Simulation summary

GGA-PBE gives NaBi in P4/mmm (at 1 GPa) a volume of 28.4 Å^3/atom.
rVV10 predicts that graphite (C) in P6$_{3}$/mmc has a volume of 8.9 Å^3/atom. In the lab, it shows a volume of 8.82 Å³/atom (diffraction).
GFN1-xTB (tight binding) gives Al$_{2}$As$_{3}$Ga in P3m1 ((11$\bar{2}$0) biaxial strain, ε = +1%) a volume of 22.7 Å^3/atom.
PET-OMat-S (machine-learned potential) gives MgMnO3 in I4/mcm a volume of 9.9 Å^3/atom.
GGA-PBEsol gives GaAlAsSb in R3m (-1% biaxial strain in the (10-10) plane) a volume of 25.4 Å^3/atom.
MACE-MPA-0 (machine-learned potential) gives Ti2NbVN4 in R3m a volume of 9.7 Å^3/atom.
PET-OMAD-S (machine-learned potential) predicts that Au2Ag3Pd3In2 in Pm (Pm order with 58% unlike pairs) has a volume of 17.0 Å^3/atom.
GGA-PBE predicts that AsIZn$_{2}$ in R3m (under 2 GPa) has a volume of 26.9 Å^3/atom.
GGA-PBE predicts that CrN$_{2}$V$_{2}$W in P4mm has a volume of 10.5 Å^3/atom.
MACE-MPA-0 (machine-learned potential) gives In$_{4}$NP$_{2}$Sb in R3m a volume of 25.8 Å^3/atom.
LDA gives InGaAsSb in R3m (+1% biaxial strain in the (0001) plane) a volume of 28.2 Å^3/atom.
GGA-PBEsol gives Al$_{3}$C$_{3}$La in P6$_{3}$/mmc (under 9 GPa) a volume of 12.6 Å^3/atom.
r²SCAN predicts that Hg3Sb2 in Pn-3m has a volume of 31.8 Å^3/atom.
GFN1-xTB (tight binding) predicts that Mo$_{2}$S$_{8}$WZr in Pmm2 (remark: doubtful: it relaxed to a cell whose proportions differ from the given one's by over 8%) has a volume of 18.4 Å^3/atom.
GGA-PBE gives TiMoN2 in P3m1 (-2% biaxial strain in the (0001) plane) a volume of 9.7 Å^3/atom.
GFN1-xTB (tight binding) predicts that ordered AlAs$_{0.5}$P$_{0.5}$ in P3m1 ((10$\bar{1}$0) biaxial strain, ε = +1.5%) has a volume of 21.9 Å^3/atom.
r²SCAN gives beta-Si3N4 in P63/m a volume of 10.4 Å^3/atom. As measured, it has a volume of 10.39 Å³/atom (150 K, diffraction).
GGA-PBE predicts that FeGaO$_{3}$ in R32 ((11$\bar{2}$0) biaxial strain, ε = -2.4%) (remark: not the ground state) has a volume of 10.1 Å^3/atom.
GGA-PBEsol predicts that BaSrRu2O6 in Imm2 has a volume of 12.4 Å^3/atom.
GGA-PBE predicts that ordered In$_{0.75}$Ga$_{0.25}$P in P$\bar{4}$3m has a volume of 25.0 Å^3/atom.
PET-OMat-S (machine-learned potential) gives GeNiPdSi in Pmn2$_{1}$ ((100) biaxial strain, ε = +0.5%) a volume of 14.4 Å^3/atom.
GGA-PBEsol predicts that Ge$_{3}$HfO$_{8}$ in Cm has a volume of 11.9 Å^3/atom.
GGA-PBE predicts that Gd2Sn2O7 in Fd-3m (-1.5% biaxial strain in the (001) plane) has a volume of 13.2 Å^3/atom.
GGA-PBEsol gives wurtzite AlN in P63mc a volume of 10.5 Å^3/atom. As measured, it has a volume of 10.43 Å³/atom (diffraction).
GGA-PBE predicts that AlB2-type B$_{2}$Nb has a volume of 9.3 Å^3/atom.
SevenNet-l3i5 (machine-learned potential) predicts that Zr4CrN5 in I4/m has a volume of 11.7 Å^3/atom.
GGA-PBE predicts that tetragonal BaO$_{3}$Ti in P4mm has a volume of 13.5 Å^3/atom. Experiment gives it a volume of 12.81 Å³/atom (298 K, diffraction).
GGA-PBE predicts that TmCoB4 in Pbam has a volume of 9.2 Å^3/atom.
LAK predicts that CaHf$_{2}$O$_{6}$Pb in P4/mmm (under 3 GPa) has a volume of 13.8 Å^3/atom.
PET-OMat-S (machine-learned potential) predicts that AgPd in P3m1 (+2.4% biaxial strain in the (11-20) plane) has a volume of 16.9 Å^3/atom.
GGA-PBEsol predicts that BiO$_{2}$ in P4$_{2}$/mnm (under 8 GPa) has a volume of 14.6 Å^3/atom. Measurements on BiO2 (P21/m) at ambient pressure find a volume of 23.80 Å³/atom (298 K, diffraction).
PET-OMat-S (machine-learned potential) predicts that NaZnHCl2 in Pmmm (at 15 GPa) has a volume of 14.1 Å^3/atom.